First-principles data

We ran r2SCAN on Ta2NbRuN4 (space group Pmm2) and found that its formation energy is -0.80 eV per atom.
When CaAuLi (space group Imm2) is calculated with HSE06, the volume per atom is 22.5 Å^3/atom.
We ran MACE-MPA-0 (machine-learned potential) on BaPdSnSi2 (space group I4mm) (shear strain of +3% between the [001] and [110] directions) and found that its total energy per atom referenced to zero strain is 2.622 meV per atom and its shearing stress (τ) is 1.224 GPa.
When Ga3PN2 (space group Cmc21) (constrained to the Ga3AsN2 lattice) is calculated with r2SCAN, the computed lowest direct band-gap energy E_dir is 2.004 eV.
When CaMg2Bi2 (space group P-3m1) ((0001) biaxial strain, ε = -1.5%) is calculated with SCAN0, the computed electronic band gap is 1.93 eV.
We ran r2SCAN on Ca4Zn4S5Se3 (space group P3m1) and found that its formation energy is -1.41 eV per atom.
We ran TASK on RbCdIrBr4Cl2 (space group C2) ((100) biaxial strain, ε = +2.4%) and found that its computed lowest direct band-gap energy E_dir is 2.587 eV.
We ran r2SCAN on Y2AgSi (space group Fm-3m) (on the lattice of La2AgSi) and found that its average DOS within approximately ±0.2 eV of the Fermi level is 0.822 states/eV per atom and its average band velocity magnitude at EF is 3.273 10⁵ m/s.
We ran r2SCAN on Ga5BN6 (space group P3m1) and found that its hole effective mass (harmonic mean over directions) is 0.519 m_0.
We ran HISS on Ru5Ge (space group P2/m) (+1% uniaxial strain along [010]) and found that its computed electronic band gap is 0.00 eV.
We ran r2SCAN on BiGaAlAs3 (space group C2221) and found that its volume per atom is 26.8 Å^3/atom.
We ran DD-r²SCANH on Rb2CaClI3 (space group Immm) and found that its computed electronic band gap is 6.47 eV.
When Mn2CoGe (space group F-43m) is calculated with LDA, the volume per atom is 10.9 Å^3/atom.
When Rb3ClBr2 (space group Immm) is calculated with MACE-MPA-0 (machine-learned potential), the maximum phonon frequency at Γ (simulation cell) is 112.1 cm⁻¹.
We ran OFR2 on SiC (space group C2/m) and found that its volume per atom is 10.9 Å^3/atom. Measurements on SiC (R3m) find a volume of 10.33 Å³/atom (diffraction).
We ran MACE-MPA-0 (machine-learned potential) on Ti4C5 (space group I4/m) (remark: without LO-TO splitting) and found that its ω_max(Γ) is 597 cm⁻¹.
We ran PET-OMat-S+D3(BJ) (machine-learned potential) on stibnite Sb2S3 ((001) biaxial strain, ε = +3%) and found that its volume per atom is 24.3 Å^3/atom. When unstrained Sb2S3 (Pnma) is measured, the volume is 24.36 Å³/atom (diffraction).
When Y2Sc2AlN5 (space group R3m) (+2% uniaxial strain along [1-100]) is calculated with PBEsol (remark: doubtful: the gap is so narrow that the bands may be crossed or inverted), the computed electronic band gap is 0.07 eV.
We ran HSE12s on V2MoCr (space group F-43m) ((001) biaxial strain, ε = +3%) and found that its volume per atom is 13.4 Å^3/atom.
When Ca4N2BrI (space group R-3m) is calculated with LDA, the hole effective mass (harmonic mean over directions) is 0.569 m_0.
When BaPdZnAl (space group R3m) is calculated with PBEsol, the volume per atom is 24.0 Å^3/atom.
When Cs2Ge2O3 (space group R-3m) is calculated with r2SCAN, the wavenumber of the lowest-lying optical phonon at the Brillouin zone centre (negative if imaginary) is -46.64 cm⁻¹, the mean clamped-ion dielectric constant is 4.140 and the zero-frequency electronic refractive index (directional average) is 2.035.
When MgBeZn2O4 (space group P3m1) is calculated with MS1, the hole effective mass (harmonic mean over directions) is 1.099 m_0.
We ran PBEsol on LuNbSi (space group P4/nmm) and found that its formation energy is -0.66 eV per atom.